{"compound": "CrRu2Be", "space_group": "Fm-3m, cubic", "method": "DFT-r2SCAN", "calculated energy band gap [eV]": 0.00}
{"compound": "LiMgAlAs2", "space_group": "P-4m2, tetragonal", "method": "r2SCAN+rVV10", "calculated energy band gap [eV]": 1.21}
{"compound": "CuScS2", "space_group": "P3m1, trigonal", "experimental value": "band gap 2.05 eV (powder, diffuse reflection spectroscopy)", "method": "DD-r2SCANH with spin-orbit coupling", "calculated energy band gap [eV]": 1.78}
{"compound": "TlTaN2", "space_group": "I-42d, tetragonal", "method": "DFT-HSE06", "calculated energy band gap [eV]": 2.15}
{"compound": "beta-NaN3", "method": "DFT-HSE06", "calculated energy band gap [eV]": 5.48}
{"compound": "RbPbSb", "space_group": "P-4m2, tetragonal", "method": "r2SCAN+rVV10", "calculated energy band gap [eV]": 0.44}
{"compound": "Ir2RuSi", "space_group": "I4/mcm, tetragonal", "method": "DFT-r2SCAN", "calculated energy band gap [eV]": 0.00}
{"compound": "MgNi2Ga", "space_group": "Fm-3m, cubic", "method": "DFT-PBE", "calculated energy band gap [eV]": 0.00}
{"compound": "Cs5Y3Cr2S10", "space_group": "P-3m1, trigonal", "method": "r2SCAN+rVV10", "calculated energy band gap [eV]": 1.62}
{"compound": "Cs2AuInCl6", "space_group": "I4/mmm, tetragonal", "method": "DFT-HSE06", "calculated energy band gap [eV]": 1.98}
{"compound": "AgP2", "space_group": "P21/c, monoclinic", "method": "DFT-PBE", "calculated energy band gap [eV]": 0.61}
{"compound": "Ni3S2Br2", "space_group": "P63mc", "method": "r2SCAN+rVV10", "calculated energy band gap [eV]": 1.05}
{"compound": "K2PtAs2", "space_group": "Cmcm", "method": "DFT-HSE06", "calculated energy band gap [eV]": 0.96}
{"compound": "ZrCuSiAs", "space_group": "P4/nmm, tetragonal", "method": "DFT-HSE06", "calculated energy band gap [eV]": 0.00}
{"compound": "RbBaAlF6", "space_group": "F-43m", "method": "DFT-HSE06", "calculated energy band gap [eV]": 9.91}
{"compound": "PbNiBr6", "space_group": "P42/m, tetragonal", "method": "r2SCAN+rVV10", "calculated energy band gap [eV]": 0.55}